Computed values

We ran GGA-PBEsol on Sr2InTaO6 in P4/mmm (remark: doubtful) and found that its hole effective mass (harmonic mean over directions) is 0.616 m0.

We ran GGA-PBE on rhombohedral BaTiO3 in R3m (-1% biaxial strain in the (0001) plane) and found that its lattice parameter along the a axis is 5.691 Å, its cell length c is 7.116 Å, its calculated density is 5.820 g/cm^3, its average distance from each atom to its closest neighbor is 2.059 Å, its shortest Ti nearest-neighbour distance is 1.874 Å and its maximum distance from Ti to its first-shell neighbors is 1.874 Å. When unstrained BaTiO3 (P4mm) is measured, the density is 6.017 g/cm³. When unstrained BaTiO3 (R3m) is measured, a = 5.654, c = 6.954 Å (diffraction).

When AlSi2O6 in C222 is calculated with SCAN (remark: doubtful: it includes the strain energy of another functional's geometry), the ΔH_f is -2.81 eV atom⁻¹.

When wurtzite cadmium sulphide (-0.75% biaxial strain in the (0001) plane) is calculated with GGA-PBE, the E(ε) − E(0) is 0.826 meV/atom and the mean in-plane stress σ_∥ (positive = tensile) is -0.678 GPa.

We ran vdW-DF-cx on InGa3S4 in P3m1 (+2% biaxial strain in the (0001) plane) and found that its average electron effective mass is 0.17 m0.

When SnBi in I-4m2 is calculated with r²SCAN, the DOS within ~0.2 eV of E_F is 0.528 states/eV per atom and the ⟨v_F⟩ is 10.84 10⁵ m/s.

We ran r²SCAN on ZrMn4Al8 in I4/mmm (at 8 GPa) and found that its lattice parameter along the a axis is 8.506 Å, its cell length c is 4.768 Å, its calculated density is 5.072 g/cm^3, its average distance from each atom to its closest neighbor is 2.501 Å, its shortest Zr nearest-neighbour distance is 2.911 Å and its maximum distance from Zr to its first-shell neighbors is 3.235 Å.

We ran WC on Ti3V2N5 in R-3m (at 10 GPa) (remark: doubtful) and found that its DOS within ~0.2 eV of E_F is 0.489 states/eV per atom.

When Nb2Ti6Si7Ge in Pmmm is calculated with LAK, the DOS within ~0.4 eV of E_F is 0.534 states/eV per atom.

We ran MACE-MPA-0 (machine-learned potential) on TaNbC2 in P-6m2 (remark: without LO-TO splitting) and found that its highest optical phonon frequency at Γ is 479 cm^-1.

We ran MEAM (force field) on hcp copper in P63/mmc and found that its atomic volume is 11.8 Å³ per atom. In experiments on Cu (Fm-3m), the volume is 11.81 Å³/atom (diffraction).

We ran HSE on SnSi4C5 in I-4m2 (+5.4% shear strain between [100] and [001]) and found that its calculated E_g^dir is 2.057 eV.

When Hf3TiN4 in Cmmm is calculated with r²SCAN, the atomic volume is 11.1 Å³ per atom.

When tin triphosphide in R-3m (+1.5% uniaxial strain along [0001]) is calculated with PET-OMat-S (machine-learned potential) (remark: without LO-TO splitting), the highest optical phonon frequency at Γ is 396 cm^-1.

We ran GGA-PBE on GaAlP2 in P3m1 (+1% uniaxial strain along [1-100]) and found that its atomic volume is 21.2 Å³ per atom.

When Ge4SSeTe2 in Pm is calculated with r²SCAN+rVV10, the atomic volume is 25.4 Å³ per atom.

We ran GGA-PBE on Sc2V3Si3 in Amm2 and found that its net magnetization is 0.03 μ_B/atom.

We ran LDA on In3Ga2P5 in R3m and found that its atomic volume is 22.8 Å³ per atom.

When Pb4HgSnTe6 in P-3m1 is calculated with LDA (remark: doubtful: the gap is so narrow that the bands may be inverted), the hole effective mass (harmonic mean over directions) is 0.261 m0.

We ran rVV10 on TlInAsBr in Fmmm (-1% biaxial strain in the (100) plane) (remark: doubtful: it includes the strain energy of another functional's geometry) and found that its E(ε) − E(0) is 5.647 meV/atom.

When Co3Au3Sb2 in P4mm is calculated with PW91 (remark: doubtful: it includes the strain energy of another functional's geometry), the ΔH_f is 0.19 eV atom⁻¹.

When TaNb2N3 in P21/m (+2% uniaxial strain along [001]) is calculated with GGA-PBEsol, the atomic volume is 10.6 Å³ per atom.

When La5Sb3 in P63/mcm is calculated with r²SCAN, the atomic volume is 33.1 Å³ per atom.

We ran GGA-PBE on Pb2Ge2Se3Te3 in Cm (+3% uniaxial strain along [010]) and found that its DOS within ~0.2 eV of E_F is 0.486 states/eV per atom.